DFT results

1. NiPdGeSi (Pm): DFT (r2SCAN) energy of formation -0.40 eV per atom
2. CoPt (P6$_{3}$/mmc): PET-OMat-S (machine-learned potential) energy of formation -0.04 eV per atom [measured: CoPt (P4/mmm): formation enthalpy -26.8 kJ/mol (ordered)]
3. Nb$_{2}$Ru$_{3}$ (R$\bar{3}$m): DFT (PBE) energy of formation 0.10 eV per atom
4. LiMnMo2O8 (C2/c): PBE+U energy of formation -2.09 eV per atom
5. V$_{3}$CP (Cmcm): DFT (PBE) energy of formation -0.71 eV per atom
6. La$_{2}$CuVO$_{6}$ (P4/mmm): DFT (PBE) (remark: doubtful: it includes the strain energy of another functional's geometry) energy of formation -2.59 eV per atom
7. ordered Mg$_{0.75}$Zn$_{0.25}$O (P4/mmm): revPBE (remark: doubtful: it includes the strain energy of another functional's geometry) energy of formation -2.17 eV per atom
8. LiMo$_{3}$S$_{6}$ (P$\bar{3}$m1): DFT (LDA) (remark: doubtful: it includes the strain energy of another functional's geometry) energy of formation -0.99 eV per atom
9. BaPbSn2O6 (Amm2): DFT (PBEsol) energy of formation -1.93 eV per atom
10. WPb$_{2}$ (P6$_{2}$22): DFT (PBEsol) (remark: doubtful: it includes the strain energy of another functional's geometry) energy of formation 1.09 eV per atom
11. NiAgCu2 (P2): PW91 (remark: doubtful: it includes the strain energy of another functional's geometry) energy of formation 0.15 eV per atom
12. Gd2MnCoPb2 (P-4m2): DFT (PBEsol) energy of formation -0.17 eV per atom
13. Hf$_{4}$PtS$_{2}$Se$_{8}$ (P3m1): optB86b-vdW (remark: doubtful: it includes the strain energy of another functional's geometry) energy of formation -1.23 eV per atom
14. ordered YSc$_{0.5}$Ga$_{0.5}$N$_{2}$ (R3m): PET-OMat-S+D3(BJ) (machine-learned potential) energy of formation -1.47 eV per atom
15. ordered LiNb$_{0.5}$Ta$_{0.5}$O$_{3}$ (R3): MACE-MPA-0 (machine-learned potential) energy of formation -2.73 eV per atom
16. HfSi2O6 (C222): DFT (PBE) (remark: doubtful: it includes the strain energy of another functional's geometry) energy of formation -2.85 eV per atom
17. Bi$_{2}$SeTe$_{2}$ (R$\bar{3}$m): SevenNet-0 (machine-learned potential) (remark: doubtful: it includes the strain energy of another functional's geometry) energy of formation -0.32 eV per atom [measured: formation enthalpy -101.6 kJ/mol (powder, 298 K, EMF of concentration cells)]
18. Bi2LaO6Ru (#146): WC (remark: doubtful: it includes the strain energy of another functional's geometry) energy of formation -1.55 eV per atom
19. TaSbO5 (I4mm): DFT (r2SCAN) (remark: doubtful: it includes the strain energy of another functional's geometry) energy of formation -2.08 eV per atom
20. TiTaAl$_{6}$ (Cmmm): rev-vdW-DF2 (remark: doubtful: it includes the strain energy of another functional's geometry) energy of formation -0.36 eV per atom
21. Li$_{3}$MnO$_{3}$ (P4$_{2}$/mnm): PBE+U energy of formation -2.13 eV per atom
22. Ca2ZrTiO6 (P4/mmm): revTPSS (remark: doubtful: it includes the strain energy of another functional's geometry) energy of formation -3.12 eV per atom
23. VNb$_{2}$TaSe$_{8}$ (Cmmm): DFT (PBE) energy of formation -0.62 eV per atom
24. ScLaLuAlO$_{6}$ (R3): DFT (PBE) (remark: doubtful: it includes the strain energy of another functional's geometry) energy of formation -3.31 eV per atom
25. Ru$_{3}$Ir (Pmm2): DFT (PBEsol) energy of formation -0.04 eV per atom
26. WS3 (P6/mmm): DFT (LDA) (remark: doubtful: it includes the strain energy of another functional's geometry) energy of formation -0.14 eV per atom
27. Sn2CGe (Pm): PET-OMat-S (machine-learned potential) energy of formation 0.49 eV per atom
28. Cr3TiSi4 (R3): DFT (PBE) energy of formation -0.33 eV per atom
29. GeSb2Te4 (I-4m2): DFT (PBEsol) energy of formation -0.01 eV per atom [measured: GeSb2Te4 (phase not stated): formation enthalpy -92 kJ/mol]
30. HfCoNiSi$_{2}$ (C2): PET-OMat-S (machine-learned potential) energy of formation -0.74 eV per atom
31. HfTiSiGe (Pm): DFT (LDA) (remark: doubtful: it includes the strain energy of another functional's geometry) energy of formation -0.55 eV per atom
32. Na$_{5}$Sr$_{2}$Bi$_{3}$ (I4/mmm): PET-OMat-S (machine-learned potential) energy of formation -0.49 eV per atom